PBE+D3(BJ) run on BiSbSTe2 [Cm], -0.8% biaxial strain in the (100) plane finished: cell length a = 19.76 Å, lattice constant b = 4.160 Å, unit cell dimension c = 7.216 Å, density = 6.975 g cm⁻³, average distance from each atom to its closest neighbor = 2.911 Å, distance from sulfur to the closest atom in its first coordination shell = 2.694 Å
r2SCAN run on Si5Ge4Sn [R3m, #160], P = 4 GPa finished: cell length a = 3.919 Å, unit cell dimension c = 48.32 Å, density = 4.261 g cm⁻³, average distance from each atom to its closest neighbor = 2.380 Å, distance from germanium to the closest atom in its first coordination shell = 2.364 Å, distance from germanium to the furthest atom in its first coordination sphere = 2.508 Å
PBE+D3(BJ) run on 1T-PtSe2 [P-3m1, #164], (0001) in-plane biaxial strain of +0.5% finished: cell length a = 3.792 Å, unit cell dimension c = 4.771 Å, density = 9.864 g cm⁻³, average distance from each atom to its closest neighbor = 2.531 Å, distance from selenium to the closest atom in its first coordination shell = 2.531 Å, distance from selenium to the furthest atom in its first coordination sphere = 2.531 Å; vs experiment: unstrained PtSe2 (CdI2 type (C6), P-3m1): a = 3.72, c = 5.06 Å; unstrained PtSe2 (P-3m1): density = 9.53 g/cm³
PBEsol run on MnFeCoNi [Pmm2, #25], (001) in-plane biaxial strain of +0.8% finished: cell length a = 2.456 Å, lattice constant b = 3.502 Å, unit cell dimension c = 4.866 Å, density = 9.062 g cm⁻³, average distance from each atom to its closest neighbor = 2.387 Å, distance from cobalt to the closest atom in its first coordination shell = 2.399 Å
PBE+U run on Ba2CrAsO6 [Fm-3m, #225] finished: cell length a = 7.967 Å
PBE run on CuGeO2 [Cmc2_1, #36], (001) in-plane biaxial strain of -1% finished: cell length a = 3.920 Å, lattice constant b = 5.324 Å, unit cell dimension c = 9.287 Å, density = 5.764 g cm⁻³, average distance from each atom to its closest neighbor = 1.937 Å, distance from copper to the closest atom in its first coordination shell = 1.996 Å
PBEsol run on MgZn [P6_3/mmc, #194], (0001) in-plane biaxial strain of -2% finished: cell length a = 5.120 Å, unit cell dimension c = 9.039 Å, density = 4.354 g cm⁻³, average distance from each atom to its closest neighbor = 2.711 Å, distance from magnesium to the closest atom in its first coordination shell = 2.719 Å, distance from magnesium to the furthest atom in its first coordination sphere = 3.253 Å
r2SCAN run on Ni3Cu3Sn2 [R3m, #160], P = 3 GPa finished: cell length a = 4.185 Å, unit cell dimension c = 20.60 Å, density = 9.631 g cm⁻³, average distance from each atom to its closest neighbor = 2.541 Å, distance from copper to the closest atom in its first coordination shell = 2.526 Å, distance from copper to the furthest atom in its first coordination sphere = 2.989 Å
PBE run on TmMn6Sn6 [P6/mmm, #191] finished: cell length a = 5.439 Å, unit cell dimension c = 8.967 Å; vs experiment: a = 5.518, c = 9.005 Å
PBE run on RuCo3Si8 [Cmmm], at 2.5 GPa finished: cell length a = 7.583 Å, lattice constant b = 11.06 Å, unit cell dimension c = 3.781 Å, density = 5.262 g cm⁻³, average distance from each atom to its closest neighbor = 2.314 Å, distance from cobalt to the closest atom in its first coordination shell = 2.275 Å
PBE+U run on K3Cr2F9 [P6_3/mmc, #194] finished: cell length a = 5.909 Å, unit cell dimension c = 14.81 Å
r2SCAN run on In2AsSb [P3m1, #156], P = 3 GPa finished: cell length a = 4.387 Å, unit cell dimension c = 7.242 Å, density = 5.865 g cm⁻³, average distance from each atom to its closest neighbor = 2.654 Å, distance from arsenic to the closest atom in its first coordination shell = 2.610 Å, distance from arsenic to the furthest atom in its first coordination sphere = 2.654 Å
PBE run on Rb5Cl4I [P4/mmm, #123], P = 1.5 GPa finished: cell length a = 9.340 Å, unit cell dimension c = 4.106 Å, density = 3.227 g cm⁻³, average distance from each atom to its closest neighbor = 3.309 Å
PBE run on TaNbMoSi6 [P2, #3] finished: cell length a = 4.735 Å, lattice constant b = 6.568 Å, unit cell dimension c = 4.772 Å, density = 6.937 g cm⁻³, average distance from each atom to its closest neighbor = 2.564 Å, cell angle beta (conventional cell) = 119.7 deg
PBEsol run on YInAl2N4 [Pmmm, #47] finished: cell length a = 3.181 Å, lattice constant b = 4.528 Å, unit cell dimension c = 6.270 Å, density = 5.767 g cm⁻³, average distance from each atom to its closest neighbor = 2.222 Å
PBE run on InAl2NAs2 [I-4m2, #119] finished: cell length a = 3.862 Å, unit cell dimension c = 15.81 Å, density = 4.687 g cm⁻³, average distance from each atom to its closest neighbor = 2.277 Å
PBEsol run on Mn4N [Pm-3m, #221], (111) in-plane biaxial strain of +1.2% finished: cell length a = 3.704 Å, density = 7.638 g cm⁻³, average distance from each atom to its closest neighbor = 2.002 Å, distance from manganese to the closest atom in its first coordination shell = 1.852 Å, distance from manganese to the furthest atom in its first coordination sphere = 2.637 Å, ε⊥ (normal to the (111) plane) = -0.850 %; vs experiment: unstrained Mn4N (Pm-3m): density = 6.789 g/cm³ (X-ray density); unstrained Mn4N (perovskite, Pm-3m): a = 3.857 Å
PBEsol run on Lu2RhCoC2 [Pmmm, #47], (100) in-plane biaxial strain of -1.5% finished: cell length a = 3.575 Å, lattice constant b = 3.715 Å, unit cell dimension c = 6.339 Å, density = 10.57 g cm⁻³, average distance from each atom to its closest neighbor = 2.018 Å, distance from lutetium to the closest atom in its first coordination shell = 2.409 Å
rVV10 run on SnGeO2 [Cm] finished: cell length a = 4.962 Å, lattice constant b = 4.703 Å, unit cell dimension c = 11.70 Å, density = 5.436 g cm⁻³, average distance from each atom to its closest neighbor = 2.020 Å, cell angle beta (conventional cell) = 92.09 deg
r2SCAN run on YSc2N3 [I4/mmm], +2.4% biaxial strain in the (001) plane finished: cell length a = 3.380 Å, unit cell dimension c = 13.74 Å, density = 4.671 g cm⁻³, average distance from each atom to its closest neighbor = 2.222 Å, distance from yttrium to the closest atom in its first coordination shell = 2.372 Å, distance from yttrium to the furthest atom in its first coordination sphere = 2.390 Å
PBE run on TaMo2Cu2Al6 [Cm, #8], (001) in-plane biaxial strain of +0.8% finished: cell length a = 9.486 Å, lattice constant b = 3.735 Å, unit cell dimension c = 9.652 Å, density = 6.591 g cm⁻³, average distance from each atom to its closest neighbor = 2.621 Å, distance from molybdenum to the closest atom in its first coordination shell = 2.628 Å
PBE run on Ta3AlC2 MAX phase finished: cell length a = 3.101 Å, unit cell dimension c = 19.26 Å, density = 12.30 g cm⁻³, average distance from each atom to its closest neighbor = 2.309 Å; vs experiment: a = 3.09, c = 19.15 Å (MAX phase), density = 12.2 g/cm³ (theoretical density from lattice parameters)
PBEsol run on ZrSiS [P4/nmm, #129] finished: cell length a = 3.521 Å, unit cell dimension c = 8.028 Å, density = 5.051 g cm⁻³, average distance from each atom to its closest neighbor = 2.588 Å; vs experiment: a = 3.544 Å (tetragonal), density = 4.91 g/cm³ (tetragonal, directly measured density)
PBE run on Fe3Co3Ni4 [P4mm, #99], uniaxial strain ε = +1% along [001] finished: cell length a = 2.487 Å, unit cell dimension c = 18.07 Å, density = 8.604 g cm⁻³, average distance from each atom to its closest neighbor = 2.481 Å, distance from iron to the closest atom in its first coordination shell = 2.487 Å, distance from iron to the furthest atom in its first coordination sphere = 2.554 Å